{"compound": "KNiCoSe₃", "space_group": "C222₁, #20", "method": "DFT-r2SCAN", "average volume per atom [Å³ per atom]": 24.0}
{"compound": "SrTl", "space_group": "Pm-3m, #221", "method": "DFT-r2SCAN", "density [g/cm3]": 7.22, "cohesive energy of the solid [eV/atom]": 2.46, "density of states at the Fermi energy [per eV per atom]": 0.522}
{"compound": "PdSeO3", "space_group": "P21/m", "method": "r²SCAN+rVV10", "magnetization M [μ_B/atom]": 0.00}
{"compound": "MnF₃", "space_group": "P312, #149", "system": "transition: Curie", "method": "r²SCAN+U fit to orders", "paramagnetic Curie temperature θ_p by total-energy mapping of magnetic orders [K]": 363, "magnon bandwidth from energy mapping [meV]": 112, "spin stiffness D (fit to magnetic orderings) [meV Å²]": 88, "experimental value": "MnF3 (C2/c): Curie-Weiss temperature = 8 K (Curie-Weiss fit above about 50 K, magnetic susceptibility)"}
{"compound": "CrVO4-type InPO4", "space_group": "Cmcm", "method": "r²SCAN+U", "average volume per atom [Å³ per atom]": 12.2, "experimental value": "volume = 11.75 Å³/atom (diffraction)"}
{"compound": "Mn3Si4O12", "space_group": "P4/nbm", "method": "r²SCAN+U+rVV10", "heat of formation [eV/atom]": -2.67}
{"compound": "SeO₂", "space_group": "P4₂/mbc, #135", "method": "DFT-r2SCAN", "calculated electronic band gap [eV]": 4.04}
{"compound": "K₃CrTe₃", "space_group": "P6₃/mcm, #193", "method": "DFT-r2SCAN", "remark": "the magnetic order is undecided", "largest site-resolved magnetic moment [μB]": 3.34, "magnetization [T]": 0.13, "energy of the lowest non-ferromagnetic order relative to the ferromagnetic state [meV per magnetic atom]": 1}
{"compound": "SiHBr₃", "space_group": "P6₃, #173", "method": "HSE06+D3", "calculated direct band gap [eV]": 6.01, "density [g/cm3]": 3.10, "energy above the lowest-energy combination of other phases [meV/atom]": 8}
{"compound": "Ba₂BeH₆", "space_group": "C2, #5", "system": "start: HSE06", "method": "G₀W₀@HSE06", "smallest direct quasiparticle gap from G0W0 on top of HSE06 [eV]": 5.68, "smallest vertical gap relative to the band gap E_g, both from HSE06-based G₀W₀ [eV]": 0.53}
{"compound": "RbPtBi", "space_group": "P2₁3, #198", "method": "DFT-PBEsol", "heat of formation [eV/atom]": -0.24}
{"compound": "KCaMoF5", "space_group": "Pmmm", "method": "DFT-HSE06", "magnetization M [μ_B/atom]": 0.00}
{"compound": "Ni₄PtAu", "space_group": "P4/mmm, #123", "system": "double counting: fixed, kelvin: 600", "method": "PBEsol+DMFT at 600 K with a fixed double counting", "magnetic-ion share of the DMFT DOS at the gap edge where that share is smaller (0 if gapless or if a wide band sets the gap) [%]": 0.0}
{"compound": "KI", "space_group": "Fm-3m", "method": "DFT-PBE", "average volume per atom [Å³ per atom]": 46.3, "experimental value": "volume = 43.78 Å³/atom (diffraction)"}
{"compound": "RbCu₄Cl₅", "space_group": "I-4, #82", "method": "DFT-HSE06", "calculated direct band gap [eV]": 2.73, "density [g/cm3]": 3.65, "energy above the lowest-energy combination of other phases [meV/atom]": 35}
{"compound": "Th2OsTe2", "space_group": "P-3m1", "method": "DFT-PBE", "calculated direct band gap [eV]": 0.47}
{"compound": "CsCl-type HfIr", "method": "DFT-r2SCAN", "magnetization M [μ_B/atom]": 0.00}
{"compound": "Cs2Al2As2O7", "space_group": "Imm2", "method": "DFT-HSE06", "calculated direct band gap [eV]": 4.95}
{"compound": "NaLaSe₂", "space_group": "R-3m, #166", "method": "DFT-r2SCAN", "bulk elastic modulus [GPa]": 36}
{"compound": "NaBSe2", "space_group": "C2/m", "method": "DFT-r2SCAN", "bulk elastic modulus [GPa]": 12}
{"compound": "Tl₂MnPdCl₆", "space_group": "P4/mbm, #127", "method": "r²SCAN+U", "magnetization M [μ_B/atom]": 0.00}
{"compound": "EuH₂B₂O₃", "space_group": "P321, #150", "method": "DFT-r2SCAN", "magnetization M [μ_B/atom]": 0.88}
{"compound": "Li6Ni13Si6O32", "space_group": "C2/m", "method": "DFT-r2SCAN", "remark": "the magnetic order is undecided", "magnetization M [μ_B/atom]": 0.32}
{"compound": "EuHf(BO₃)₂", "space_group": "R-3, #148", "method": "DFT-r2SCAN", "average volume per atom [Å³ per atom]": 12.1}
{"compound": "Ni₂Mn₃F₁₀", "space_group": "C2/m, #12", "method": "DFT-PBE", "magnetization M [μ_B/atom]": 0.73}
{"compound": "K₂CaSnO₄", "space_group": "C2/m, #12", "method": "DFT-r2SCAN", "density [g/cm3]": 4.21, "energy above the lowest-energy combination of other phases [meV/atom]": -13}
{"compound": "Mg3Mn2Zn3", "space_group": "Pn-3m", "method": "DFT-r2SCAN", "largest site-resolved magnetic moment [μB]": 3.97, "magnetization [T]": 0.68, "absolute value of the spin polarization at E_F [%]": 19, "energy of the lowest non-ferromagnetic order relative to the ferromagnetic state [meV per magnetic atom]": 48}
{"compound": "KBS₂", "space_group": "R-3c, #167", "method": "r²SCAN+rVV10", "heat of formation [eV/atom]": -1.01}
{"compound": "Ba₂ZnGe₃", "space_group": "P6/mmm, #191", "method": "r²SCAN+rVV10", "average volume per atom [Å³ per atom]": 26.9}
{"compound": "FeTi₂O₆", "space_group": "Fddd, #70", "method": "r²SCAN+U", "average volume per atom [Å³ per atom]": 11.3}
{"compound": "Ba₃AgCoFeO₈", "space_group": "Cm, #8", "method": "r²SCAN+U", "density [g/cm3]": 5.81}
{"compound": "ZrV₂H₅", "space_group": "I4₁/amd, #141", "method": "DFT-r2SCAN", "magnetization M [μ_B/atom]": 0.05}